PBEsol+DMFT at 600 K with a fixed double counting predicts that rhombohedral V$_{7}$W (R$\bar{3}$m) (double counting: fixed, bands: pbesol, kelvin: 600) has a share of the density of states projected onto magnetic ions at the poorer gap edge in dynamical mean-field theory (0 if there is no gap or a wide band sets it) of 0.00 %.
r²SCAN predicts that the (110) orthorhombic FeAlTiO$_{5}$ surface (Cmc2$_{1}$) has an ionisation energy of 6.20 eV.
r²SCAN predicts that cubic Gd$_{4}$CoCd (F$\bar{4}$3m) has a magnetic moment of 0.00 Bohr magnetons per atom.
TASK predicts that CaFe2O4-type SrY$_{2}$O$_{4}$ has a calculated TASK band gap indirectness (E$_{dir}$ − E$_{g}$) of 0.00 eV.
r2SCAN+rVV10 gives tetragonal Cs$_{4}$InI$_{5}$ (P4) a calculated density of 4.69 g cm⁻³, a formation energy with respect to competing phases of 18 meV per atom and a cohesive energy per atom of 2.83 eV per atom.
r²SCAN predicts that the (110) tetragonal NbNi$_{15}$Sb$_{4}$ surface (P4/mmm) has a specific surface energy of 1.72 J/m^2.
r²SCAN gives rhombohedral UTaC$_{2}$ (R$\bar{3}$m) an average volume per atom of 12.9 Å³ per atom.
r2SCAN+U predicts that Mn2CrSbO6 (P21/c) has a highest magnetic moment on any atom of 4.21 Bohr magnetons, a magnetization of 0.00 T and an energy advantage of parallel spin alignment over the best alternative arrangement of -20 meV per magnetic atom. Experimentally, it has an ordered moment of 4.8 μB (for Mn, 2 K, neutron powder diffraction).